First-principles data

Within r²SCANh, Cs2In2Te6O16 in P-1 is found to have a theoretical direct gap Eg^dir of 4.38 eV.

SbTeI (antimony telluride iodide) in C2/m was studied in DFT (PBEsol), where its theoretical direct gap Eg^dir equals 1.02 eV.

orthorhombic lanthanum gallium oxide (on the r2SCAN structure) was studied in QSGW, where its theoretical direct gap Eg^dir equals 7.25 eV. Measurements on LaGaO3 (Pnma) find a band gap of 4.4 eV.

TiS3 (titanium trisulphide) in P2_1/m (on the r2SCAN+rVV10 structure) was studied in CAM-B3LYP, where its theoretical direct gap Eg^dir equals 3.91 eV. Experiment gives TiS3 (P21/m) an optical gap of 1.0 eV (rounded literature value).